formula & symmetry & theory & result & measured \\
\hline
trigonal Sn2K2Si2O7 & P-3m1, No. 164 & r²SCAN shifted to the HSE06 gap & onset of direct absorption at 1 per μm 4.09 eV; computed onset above band gap 0.82 eV; onset of direct absorption at 10 per μm 4.14 eV; direct absorption at 589 nm 0.00 per μm; efficiency of an ideal solar cell 0.5 μm thick by direct absorption 0.0 % & - \\
Mg4NiGa3 & Pmm2 & r2SCAN & interband ε2 (0.5 eV) 92; interband ε2 (0.75 eV) 51; interband ε2 (1 eV) 30; interband ε2 (1.25 eV) 27; interband ε2 (1.5 eV) 30; interband ε2 (2 eV) 25 & - \\
tetragonal gadolinium nickel borocarbide & I4/mmm, No. 139 & r2SCAN & magnetisation 1.30 T; spin polarisation at Fermi level 4 % & saturation moment per atom = 1.2 μB (single crystal, in a saturating field, 1.5 K, extraction magnetometry) \\
monoclinic La-Al-Sn compound La3Al2Sn4 & C2/m, No. 12 & r2SCAN & nearest neighbours (Al–Sn) 2.72 Å; nearest neighbours (La–Sn) 3.31 Å & - \\